First-principles data

InRbP (space group C2/m) by r2SCAN+rVV10+SOC => formation energy -0.54 eV/atom
CoU (space group I213), substitutional Ni on the Co site, 1/16 substitution by r2SCAN+rVV10 => substitution energy -0.02 eV
orthorhombic CuGeO3 (space group Pmma), Ni substituting for Cu, 1 in 6 by r2SCAN+rVV10 (remark: not the ground state) => net spin moment of the cell 7 μB, largest spin moment on one atom 1.695 μB
Ni5Fe (space group P4/mmm) by DFT-PBEsol => density of states within about 0.2 eV of the Fermi level 1.283 states/eV per atom, spin polarisation near the Fermi level -70.68 %, shear modulus (Hill average) 104.6 GPa, Young's modulus (Hill average) 270.9 GPa, elastic constant C11 394.0 GPa, elastic constant C12 82.12 GPa
Zn2HgS3 (space group Imm2), (100) surface, film thickness 7.8 Å by DFT (LDA) => computed band gap 1.58 eV
Au2Y2Sr2Se3S3 (space group Pm) by DFT-HSE06 => density 5.949 g/cm³, mean distance to the nearest neighbour 2.722 Å, lattice constant a 8.415 Å, lattice constant b 4.077 Å, lattice constant c 9.076 Å, β of the conventional cell 104.5 °
AgPt6Hf (space group P4/mmm) by DFT-r2SCAN => density of states within about 0.4 eV of the Fermi level 0.756 states/eV per atom
HfZr3CN3 (space group Pm-3m), neutral N-on-C antisite, 32-atom cell, from the pure elements by r2SCAN+rVV10 (remark: doubtful: it includes the strain energy of another functional's geometry) => formation energy -1.79 eV
CuI3 (space group P-1), neutral I vacancy (site 2 of 3), 32-atom cell by DFT-r2SCAN => density of states within about 0.4 eV of the Fermi level 0.571 states/eV per atom
IrN2 (space group P21/c), (001) surface, 9.3 Å film by MACE-MPA-0 (machine-learned potential) (remark: doubtful) => surface energy 0.66 J/m2
Rh (space group Fm-3m) by v2-sregTM => density of states within about 0.4 eV of the Fermi level 1.414 states/eV per atom
Sn6GeSi5 (space group P3m1), neutral Sn-site vacancy (site 3 of 6), 36-atom host supercell by r2SCAN+rVV10 => largest spin moment on one atom 0.008 μB
AlGa2InIrCa (space group Pmma), substitutional Na on the Ca site, 1/4 substitution by r2SCAN+rVV10 => substitution energy 1.41 eV
SnGe4C (space group I-4m2), (100) surface, H-terminated 5.7 Å slab by HISS => computed band gap 0.67 eV
Al7Ag (space group P4/mmm), neutral antisite Ag on the Al sublattice (site 3 of 4), in the aluminum-rich limit, using a cell of 32 atoms by DFT-PBEsol (remark: doubtful) => formation energy 0.12 eV
SnNi2SeS2 (space group C2/m) by HSE12s => computed band gap 0.00 eV
ZrHf3C4 (space group Pm-3m), neutral Zr-site vacancy, 32-atom host supercell by mBEEF (remark: doubtful: the cell's symmetry or starting geometry may have kept it from a lower structure) => density of states within about 0.4 eV of the Fermi level 0.225 states/eV per atom
Ir8SiGe3 (space group Pm) by DFT-HSE06 => volume 13.9 Å³/atom
ZnZr2N (space group Cmcm), (100) surface, film thickness 6.5 Å by DFT-HSE06 => computed band gap 0.00 eV
perovskite GaYO3 (space group Pnma), substitutional P on the O site (4-fold site), 1/24 substitution by BEEF-vdW => net spin moment of the cell 1 μB, largest spin moment on one atom 0.335 μB
Au5Pd4 (space group I4/mmm), (110) surface, film thickness 12.0 Å by r2SCAN+D3(BJ)-ATM => density of states within about 0.2 eV of the Fermi level 0.630 states/eV per atom
SrAuAs (space group P-6m2), neutral Au vacancy (site 2 of 2), 36-atom cell by DFT-PBEsol => density of states within about 0.4 eV of the Fermi level 0.137 states/eV per atom
PdFeSb4 (space group P21/c), (010) surface, film thickness 9.5 Å by r2SCAN+rVV10 (remark: doubtful: the cells may differ in a second way, such as a distortion that only some of them made, so their differences needn't come from the stated change) => work function 4.50 eV
IrTi3 (space group Fm-3m), (110) surface, film thickness 6.6 Å by DFT-HSE06 => computed band gap 0.00 eV; vs measured: bulk IrTi3 (Pm-3n): band gap 0 eV (a metal, no gap)
Cu9ScCa2 (space group C2/m) by DFT-PBEsol => formation energy -0.11 eV/atom
SnRuCe (space group C2/m), (010) surface, film thickness 7.1 Å by DFT-r2SCAN => density of states within about 0.2 eV of the Fermi level 1.216 states/eV per atom
NiCu3Ti12 (space group I4/mmm) by DFT-HSE06 (remark: doubtful: it includes the strain energy of another functional's geometry) => formation energy -0.05 eV/atom
L12 Al3Ti (space group Pm-3m), substitutional Ru on the Ti site, 25% Ru doping by DFT-r2SCAN => density of states within about 0.4 eV of the Fermi level 0.486 states/eV per atom
Sn4Pb2S3Se3 (space group P-3m1), substitutional Te on the Se site (next to 6 Sn), 1/9 substitution by DFT-PBEsol => computed gap between filled and empty levels 0.000 eV
SnInRh2 (space group I4/mmm), (100) surface, film thickness 6.5 Å by rev-vdW-DF2 => density of states within about 0.2 eV of the Fermi level 0.707 states/eV per atom
AlB2-type ZrB2 (space group P6/mmm) by DFT-HSE06 => density of states within about 0.4 eV of the Fermi level 0.088 states/eV per atom
TiZr2GeO8 (space group P2) by DFT-r2SCAN => computed widest gap near the Fermi level 3.401 eV, computed gap between filled and empty levels 3.401 eV